Simulation summary

Mg₃MnSe₄ (Pmn2₁) | r2SCAN+rVV10 and HSE06 | maximum longitudinal piezoelectric coefficient e33* 0.44 C/m2 | maximum longitudinal piezoelectric coefficient d33* 10.7 pC/N | largest piezoelectric shear constant d 14.5 pC/N | hydrostatic piezoelectric strain coefficient (magnitude) 0.4 pC/N | maximum longitudinal piezoelectric voltage coefficient 150 mV m/N | max. coupling kt² 3.7 %
ZnGa2TeSe3 (P1) | r2SCAN | refractive index for light polarized at θ = 77° from z and φ = −36° from x 2.702 | refractive index for light polarized at θ = 58° from z and φ = 62° from x 2.709 | refractive index for light polarized at θ = 35° from z and φ = −145° from x 2.762
gallium orthoarsenate (GaAsO₄) (C222₁), CB electrons | HSE06 + spin-orbit coupling | thermoelectric power at 600 K and a carrier density of 1e+18 cm⁻³ -483 uV/K | thermoelectric power at 600 K and a carrier density of 1e+19 cm⁻³ -288 uV/K | thermoelectric power at 600 K and a carrier density of 1e+20 cm⁻³ -117 uV/K
LaCuSe₂ (P2₁/c), p-type carriers | r2SCAN + spin-orbit coupling | thermoelectric power at 300 K and a carrier density of 1e+18 cm⁻³ 418 uV/K | thermoelectric power at 300 K and a carrier density of 1e+19 cm⁻³ 228 uV/K | thermoelectric power at 300 K and a carrier density of 1e+20 cm⁻³ 83 uV/K | thermoelectric power at 300 K and a carrier density of 1e+21 cm⁻³ 44 uV/K
Gd₂SnS₅ (Pbam), at 300 K | r2SCAN | lattice contribution to the thermal conductivity parallel to a 2.4 W/mK | b-direction phonon thermal conductivity kph 3.2 W/mK | κL along c 4.5 W/mK
cotunnite-type calcium hydride (Pnma) | r2SCAN | 1D u_rms(Ca) at 0 K 0.051 angstrom | 1D u_rms(H) at 0 K 0.144 angstrom
Zr₃O₃N₂ (Cm) | r2SCAN | maximum longitudinal piezoelectric coefficient e33* 0.51 C/m2 | maximum longitudinal piezoelectric coefficient d33* 1.9 pC/N | largest piezoelectric shear constant d 2.5 pC/N | hydrostatic piezoelectric strain coefficient (magnitude) 1.6 pC/N | maximum longitudinal piezoelectric voltage coefficient 10.1 mV m/N | max. coupling kt² 0.5 %
MnGeO3 (C2/c) | r2SCAN+U and HSE06 | total (electronic + ionic) dielectric constant 9.9
Ce₂NCl₃ (Ibam) | r2SCAN+U | average volume per atom 24.1 Å³/atom; vs expt.: volume = 23.98 Å³/atom (293 K, diffraction)
ordered Hg₀.₅Zn₀.₅Se (I4̄2d), at 300 K | r2SCAN+rVV10 | lattice thermal conductivity along the a axis within a single 100 nm grain 0.65 W/mK | intragrain lattice thermal conductivity along b for a grain size of 100 nm 0.65 W/mK | phonon thermal conductivity in the c direction inside one 100 nm grain 0.69 W/mK
AgZn₂InS₄ (I4̄2m), p-type carriers | r2SCAN + spin-orbit coupling | thermoelectric power at 600 K and a carrier density of 1e+18 cm⁻³ 706 uV/K | thermoelectric power at 600 K and a carrier density of 1e+19 cm⁻³ 508 uV/K | thermoelectric power at 600 K and a carrier density of 1e+20 cm⁻³ 315 uV/K | thermoelectric power at 600 K and a carrier density of 1e+21 cm⁻³ 150 uV/K
Bi₃AsTe₆ (R3m) | r2SCAN and r2SCAN+rVV10 | high-frequency dielectric constant 29.5 | optical refractive index 5.43 | optical birefringence 1.179 | sub-gap reflectivity R 0.475 | electronic polarizability 71.8 Å³ per formula unit | highest longitudinal-optic (LO) polar mode frequency 176 cm-1